Crystal & Space group & Theory & Remark & Enthalpy of formation [eV/atom] & experiment \\
\hline
HgHfN2 & P3m1 & PET-OMAD-S+D3(BJ) (machine-learned potential) & - & -0.71 & - \\
Sr3Bi2Se4Te2 & R-3m & r2SCAN+D4 & - & -1.43 & - \\
ErSeBr & Pmmn & rVV10 & not the ground state; doubtful & -1.97 & - \\
Ir7Sn & Fm-3m & DFT (r2SCAN) & - & 0.01 & - \\
Pt3Sn & Fm-3m & RPA@r2SCAN & doubtful: it includes the strain energy of another functional's geometry & -0.31 & Pt3Sn (Pm-3m): formation enthalpy = -200.8 kJ/mol (298 K, direct calorimetry) \\
CrB3 & R-3m & hybrid DFT (HSE06) & doubtful: it includes the strain energy of another functional's geometry & -0.04 & - \\
RbBaP & F-43m & hybrid DFT (HSE06) & - & -0.69 & - \\
LiIr2AgO6 & R3 & RPA@r2SCAN & doubtful: it includes the strain energy of another functional's geometry & -0.70 & - \\
C2H8NO2P & P2_1/c & MACE-MPA-0+D3(BJ) (machine-learned potential) & doubtful: it relaxed to a cell whose proportions differ from the given one's by over 8% & -0.77 & - \\
Cu4In3Sn3Sb2 & R3m & MACE-MPA-0 (machine-learned potential) & - & 0.02 & - \\
PbSi4C4Sn & Cm & PET-MAD-S 1.6 (machine-learned potential) & - & 0.50 & - \\
Ti4TaC5 & I4/m & revTPSS & doubtful: it includes the strain energy of another functional's geometry & -0.99 & - \\